DFT results

According to HSE06 hybrid DFT, BeMgSi₂As₄ in I-4 has a heat of formation of -0.32 eV atom⁻¹.

According to GAM, CrP2Se6 in R3 (-1.5% biaxial strain in the (0001) plane) has a D(E) averaged from about 0.2 eV below to about 0.2 eV above EF of 0.516 states/eV per atom, a degree of spin polarisation around EF of 76.82 % and a largest local magnetic moment (spin contribution) of 3.082 Bohr magnetons.

According to DD-RSH-CAM, TlSbF₆ in R-3m (starting from the C2/m structure) has a calculated minimum vertical band gap of 8.414 eV.

According to DFT (PBEsol), L12 TiPd3 in Pm-3m (-1.2% biaxial strain in the (111) plane) (remark: doubtful: the average over energy may be far from the value at the Fermi level itself, and can even change the other way) has a D(E) averaged from about 0.2 eV below to about 0.2 eV above EF of 0.534 states/eV per atom and a ⟨vF⟩ of 2.142 10⁵ m/s.

At the GW (G0W0 from PBE) level, Mg4SSe3 in Pmm2 shows a calculated minimum vertical band gap of 4.194 eV.

At the HSE06 hybrid DFT level, 1T-HfSe₂ in P-3m1 shows a calculated energy band gap of 1.16 eV. In experiments on it, the band gap is 1.13 eV (n-type).

At the SevenNet-l3i5 (machine-learned potential) level, C15 Ni₂Sc shows a heat of formation of -0.55 eV atom⁻¹. When it is measured, the formation enthalpy is -0.446 eV per atom (give or take 0.024, by direct synthesis calorimetry).

At the DFT (PBEsol) level, Co₄W₄Ta in I4/mmm (in the unit cell of TaW₄Mo₄) shows a D(E) averaged from about 0.2 eV below to about 0.2 eV above EF of 1.207 states/eV per atom, a degree of spin polarisation around EF of -1.30 %, a Voigt–Reuss–Hill shear modulus of 49.34 GPa, an E_VRH of 130.3 GPa, an elastic stiffness constant C11 of 163.8 GPa and an elastic stiffness constant C12 of 97.25 GPa.

According to DD-r2SCANH, NbTlAg₂O₄ in I-42m (in the unit cell of Na₂TlNbO₄) has a calculated energy band gap of 3.77 eV.

At the vdW-DF2 level, SnAgSb in P3m1 shows a D(E) averaged from about 0.2 eV below to about 0.2 eV above EF of 0.537 states/eV per atom and a ⟨vF⟩ of 6.916 10⁵ m/s.

At the WC level, SnCuAgY in F-43m (remark: doubtful) shows a ⟨vF⟩ of 8.448 10⁵ m/s.

According to DFT (PBEsol), hexagonal La₂O₂S has a mean atomic volume of 19.3 Å³ per atom. In the lab, La2O2S (P-3m1) shows a volume of 19.70 Å³/atom (diffraction).

At the rev-vdW-DF2 level, Sn₃NbS₂Se₆ in P3m1 shows a heat of formation of -0.48 eV atom⁻¹.

According to optB88-vdW, C₂₀H₁₆Br₄FeS₈Se₈ in P-1 has a D(E) averaged from about 0.4 eV below to about 0.4 eV above EF of 0.128 states/eV per atom, a degree of spin polarisation around EF of -42.37 % and a largest local magnetic moment (spin contribution) of 3.579 Bohr magnetons.

At the HSE06 hybrid DFT level, GaIn₄As₅ in I-4 shows a calculated minimum vertical band gap of 0.523 eV. Experimentally, In0.8Ga0.2As (alloy, zinc blende, F-43m) has a band gap of 0.51 eV (film, 300 K, photoluminescence).

According to r2SCAN meta-GGA, CuIr₆Ti₅ in Immm has a mean atomic volume of 14.6 Å³ per atom.

At the GW (G0W0 from HSE06) level, hexagonal La₂O₃ in P-3m1 shows a calculated minimum vertical band gap of 5.857 eV. In experiments on La2O3 (C-form, Ia-3), the optical gap is 5.6 eV (film, onset of strong absorption, UV absorption edge).

According to HSE06 hybrid DFT, ZnSiPSb in Cc (on the lattice of ZnSiPAs) has a calculated minimum vertical band gap of 1.116 eV and a directionally averaged hole effective mass (harmonic mean) of 0.218 mₑ.

According to HSE06 hybrid DFT, Al₃Ga₄P₂As₅ in Imm2 (at a pressure of 3 GPa) has a mean atomic volume of 21.3 Å³ per atom.

At the r2SCAN+D3(BJ) level, C₄H₉NO₄Se in Pc shows a length of lattice vector a of 7.123 Å, a unit-cell edge length b of 4.849 Å, a c-axis lattice parameter of 12.03 Å, a crystallographic density Dx of 1.935 g/cm³, a mean NN distance of 1.153 Å and an angle between the a and c axes of the conventional cell of 117.8 °.

At the HSE06 hybrid DFT level, GeSe2 in P41212 shows a calculated energy band gap of 1.99 eV. Experimentally, GeSe2 (amorphous, glass) has an optical gap of 2.24 eV (approximate).

According to GAM, IrKS₂ in P-3m1 has a Voigt–Reuss–Hill shear modulus of 39.70 GPa, an E_VRH of 99.60 GPa, an elastic stiffness constant C11 of 151.0 GPa, an elastic stiffness constant C12 of 45.33 GPa and an elastic stiffness constant C13 of 30.66 GPa.

According to DFT-LDA, orthorhombic MoSrO₃ (remark: doubtful) has a D(E) averaged from about 0.2 eV below to about 0.2 eV above EF of 0.384 states/eV per atom.

At the r2SCAN+D3(BJ)-ATM level, Ba₃OS₂ in P-3m1 (ordered P3m1 structure with 17% unlike-atom pairs) shows an average high-frequency dielectric constant of 4.407 and a directionally averaged long-wavelength refractive index of 2.099.